Simulation summary

r2SCAN+rVV10 run on monoclinic BaSn2S3 (space group Pm, no. 6) finished: ⟨V_Bader⟩(Ba) = 25.5 Å³, ⟨V_Bader⟩(Sn) = 23.9 Å³, ⟨V_Bader⟩(S) = 29.0 Å³
r²SCAN run on Ca2WO5 (space group P21/c) finished: 5d orbital population per W atom (occupied states) = 3.1, occupied W 5d band center relative to the valence band maximum = -4.11 eV, 2p orbital population per O atom (occupied states) = 5.1, occupied O 2p band center relative to the valence band maximum = -2.06 eV
r2SCAN+rVV10 run on trigonal Bi2SbTe3 (space group P-3m1, no. 164) finished: solar absorptance of an opaque sample = 37 %, visible light transmission (VLT) through a 10 nm film = 6 %, width of the hyperbolic region = 0.00 eV, average interband contribution to Im(ε) in the 800–2500 nm range = 19
r²SCAN run on monoclinic Ba2Ir2Si2B (space group C2/m, no. 12) finished: 5d-projected local density of states at the Fermi level per eV per barium atom = 0.37, 5d-projected local density of states at the Fermi level per eV per iridium atom = 0.28, 3p-projected local density of states at the Fermi level per eV per silicon atom = 0.30, 2p-projected local density of states at the Fermi level per eV per boron atom = 0.18
r²SCAN run on tetragonal Zr3Ni4Bi2Sb2 (space group I-42m, no. 121) finished: bulk/shear modulus ratio = 1.76, speed of sound (longitudinal) = 4.79 km/s, transverse speed of sound = 2.73 km/s, average speed of sound = 3.03 km/s, T_Debye = 328 K, κ_min = 0.76 W/m·K
r2SCAN with spin–orbit coupling run on orthorhombic Na2ZnCl4 (sodium tetrachlorozincate) (space group Pnma, no. 62) finished: VB spin splitting = 0.00 meV, spin-splitting parameter α of the valence band = 0.00 eV Å, conduction-band spin splitting = 0.00 meV, CB spin-splitting coefficient α = 0.00 eV Å
r2SCAN with spin–orbit coupling run on rock-salt lead selenide finished: Eg (r2SCAN+SOC) = 0.00 eV; vs experiment: band gap = 0.27 eV (halite)
r²SCAN run on monoclinic Pd2Au8Zn (space group C2/m, no. 12) finished: CIE 1976 lightness = 81, redness (a*) = 1, CIE b* = 6, chroma C* = 6
r2SCAN+U+rVV10 run on Ni(H2PO4)2·2H2O (space group P21/c) finished: ⟨V_Bader⟩(Ni) = 9.0 Å³, ⟨V_Bader⟩(H) = 1.4 Å³, ⟨V_Bader⟩(P) = 2.8 Å³, ⟨V_Bader⟩(O) = 15.5 Å³
r2SCAN+rVV10 run on orthorhombic Ca3AlSb3 (space group Pnma, no. 62) finished: bulk modulus = 42.4 GPa; vs experiment: bulk modulus = 39.1 GPa (polycrystal, 300 K, ultrasonic sound velocities)
r2SCAN+rVV10 run on triclinic C6N3S2F8 (space group P-1, no. 2) finished: energy offset between the first and second valence bands = 2.26 eV
r²SCAN run on NiZnP (space group F-43m) finished: formation enthalpy = -0.30 eV/atom
r²SCAN run on tetragonal Hf5Co4Pd (space group P4/mmm, no. 123) finished: electronic DOS at the Fermi energy = 0.56 per eV per atom
r2SCAN+rVV10 run on tetragonal PbBiS2F (space group P4/nmm, no. 129) finished: ΔE_hull = 5 meV/atom, energy of cohesion = 3.68 eV/atom, mass per unit volume = 7.38 g cm⁻³, formation energy with SOC = -1.015 eV/atom
HSE run on triclinic Ca10AlTi8NbSi10O50 (space group P-1, no. 2) finished: calculated band gap with SOC = 4.59 eV
r2SCAN shifted to the HSE06 gap run on orthorhombic Gd(TeO3)Br (space group Pnma, no. 62) finished: refractive index extrapolated to infinite wavelength = 1.92, high-frequency dielectric constant ε∞ = 3.69, n at 589 nm = 1.97, birefringence in the long-wavelength limit = 0.105, 589 nm birefringence = 0.119, Abbe number (νd) = 28
r²SCAN run on hexagonal V4InC3 (space group P6_3/mmc, no. 194) finished: ⟨V_Bader⟩(V) = 8.7 Å³, ⟨V_Bader⟩(In) = 20.9 Å³, ⟨V_Bader⟩(C) = 10.7 Å³
r2SCAN+U+rVV10 run on KCoAlCl6 (space group C2) finished: magnitude of the Co quadrupole coupling constant = 87.3 MHz, highest zero-field quadrupole resonance frequency of the Co nuclei = 18.7 MHz, aluminum electric field gradient (Vzz) = 0.035 ×10²¹ V/m², aluminum electric field gradient (EFG) asymmetry parameter = 0.74, magnitude of the Al quadrupole coupling constant = 0.125 MHz, highest zero-field quadrupole resonance frequency of the Al nuclei = 0.035 MHz
r2SCAN+rVV10 run on monoclinic C12H14BiBr5N2 (space group P2_1/c, no. 14) finished: 6p orbital population per Bi atom (occupied states) = 1.7, occupied Bi 6p band center relative to the valence band maximum = -2.98 eV, 2p orbital population per C atom (occupied states) = 2.8, occupied C 2p band center relative to the valence band maximum = -5.59 eV, 4p orbital population per Br atom (occupied states) = 5.5, occupied Br 4p band center relative to the valence band maximum = -1.17 eV
r²SCAN run on CaMnNb2N4 (space group Cmcm) finished: magnitude of the Mn quadrupole coupling constant = 19.5 MHz, highest zero-field quadrupole resonance frequency of the Mn nuclei = 5.79 MHz, niobium electric field gradient (Vzz) = -3.82 ×10²¹ V/m², niobium electric field gradient (EFG) asymmetry parameter = 0.35, magnitude of the Nb quadrupole coupling constant = 29.6 MHz, highest zero-field quadrupole resonance frequency of the Nb nuclei = 4.88 MHz
HSE run on tetragonal NaPrCu2F8 (space group I422, no. 97) (remark: 4f moments left out) finished: maximum magnitude of the atomic-sphere moment μ(Cu) = 0.81 Bohr magnetons
r²SCAN run on Fe3GaB (space group C2/m) finished: max. atomic-sphere spin moment ms = 2.71 Bohr magnetons
r²SCAN run on tetragonal Ti6MoRu (space group I4/mmm, no. 139) finished: calculated band gap = 0.00 eV
r²SCAN run on tetragonal KIF4 (potassium tetrafluoroiodate) (space group I4/mcm, no. 140) finished: 3p orbital population per K atom (occupied states) = 6.0, occupied K 3p band center relative to the valence band maximum = -11.17 eV, 5p orbital population per I atom (occupied states) = 3.0, occupied I 5p band center relative to the valence band maximum = -3.09 eV, 2p orbital population per F atom (occupied states) = 5.5, occupied F 2p band center relative to the valence band maximum = -3.62 eV
r²SCAN run on Mn2Pt8P (space group P4/mmm) finished: average Bader charge of Mn = 1.14 e, average Bader charge of Pt = -0.33 e, average Bader charge of P = 0.33 e
r²SCAN run on HoAgZrS4 (space group Imma) finished: average volume per atom = 23.5 Å³ per atom
r²SCAN run on tetragonal Y8AgGe5 (space group I-4, no. 82) finished: calculated band gap = 0.00 eV
r²SCAN run on tetragonal TiTa5Nb4 (space group P4/mmm, no. 123) finished: electronic DOS at the Fermi energy = 1.27 per eV per atom
r2SCAN+U run on Cs3Pb2CuF9 (space group C2/m) finished: lead electric field gradient (Vzz) = -9.77 ×10²¹ V/m², lead electric field gradient (EFG) asymmetry parameter = 0.46, copper electric field gradient (Vzz) = -22.1 ×10²¹ V/m², copper electric field gradient (EFG) asymmetry parameter = 0.01, magnitude of the Cu quadrupole coupling constant = 118 MHz, highest zero-field quadrupole resonance frequency of the Cu nuclei = 58.8 MHz
r²SCAN run on monoclinic Ca2YSbO6 (space group Pc, no. 7) finished: conduction-band density-of-states effective mass = 0.52 m0, conduction-band effective DOS at 300 K = 9.3e+18 cm⁻³, energy offset of the second conduction band from the first = 0.12 eV, hole effective mass mh* = 5.0 m0, DOS effective mass m*_DOS (holes) = 6.6 m0, valence band effective density of states Nv at 300 K = 4.3e+20 cm⁻³
r2SCAN+rVV10 run on RbYSnS3 (space group Pnma) finished: rubidium electric field gradient (Vzz) = -4.64 ×10²¹ V/m², rubidium electric field gradient (EFG) asymmetry parameter = 0.20, magnitude of the Rb quadrupole coupling constant = 15.0 MHz, highest zero-field quadrupole resonance frequency of the Rb nuclei = 7.54 MHz, yttrium electric field gradient (Vzz) = 2.21 ×10²¹ V/m², yttrium electric field gradient (EFG) asymmetry parameter = 0.16
r²SCAN run on cubic ordered Mg0.5Zn0.5Ni (space group Fm-3m, no. 225) finished: interband contribution to ε2 at 0.5 eV = 27, interband contribution to ε2 at 0.75 eV = 24, interband contribution to ε2 at 1 eV = 21, interband contribution to ε2 at 1.25 eV = 20, interband contribution to ε2 at 1.5 eV = 19, interband contribution to ε2 at 2 eV = 13